First-principles data

## spinel Co2ZnO4
rev-vdW-DF2 results
cell length a: 8.101 Å
observed: a = 8.087 Å (powder X-ray diffraction)

## alpha-Zn3P2 (P42/nmc, No. 137)
MS2 results
cell length a: 8.009 Å
c lattice constant: 11.255 Å
observed: a = 8.1, c = 11.45 Å (tetragonal)

## β-K3AlF6 (I4/m)
revPBE results
cell length a: 13.872 Å
c lattice constant: 8.905 Å

## L12 Cu3Pd
PBE results
cell length a: 3.721 Å
observed: a = 3.65 Å (L1_2)

## AlCaLiF6 (LiCAF)
vdW-DF3-opt2 results
cell length a: 5.014 Å
c lattice constant: 9.624 Å
observed: a = 5.02, c = 9.67 Å (colquiriite)

## rock-salt CaO
HSE06 results
cell length a: 4.795 Å
observed: a = 4.818 Å (B1, 298 K, recovered after high-pressure laser heating, powder XRD)

## Sr2Si5N8 (Pmn21)
PBE results
cell length a: 5.750 Å
unit-cell parameter b: 6.878 Å
c lattice constant: 9.407 Å

## scheelite GdLiF4
RPBE results
cell length a: 5.371 Å
c lattice constant: 11.213 Å

## Ga3Nb5 (I4/mcm, No. 140)
vdW-DF3-opt2 results
cell length a: 10.294 Å
c lattice constant: 5.046 Å
observed: a = 10.32, c = 5.06 Å (W5Si3 type)

## half-Heusler BiPdGd
revPBE+D3 results
cell length a: 6.642 Å
observed: a = 6.68 Å (single crystal, XRD on crystal facets)

## NaB3O5 (P21/c)
r²SCAN+D4 results
cell length a: 8.825 Å
unit-cell parameter b: 11.078 Å
c lattice constant: 12.043 Å
angle β between lattice vectors a and c: 90.05 °

## FeLiPO4 (Pnma, No. 62)
r²SCAN+rVV10 results
cell length a: 10.220 Å
unit-cell parameter b: 5.972 Å
c lattice constant: 4.655 Å
observed: a = 10.324, b = 6.006, c = 4.69 Å (293 K, diffraction, on the paper's own axes)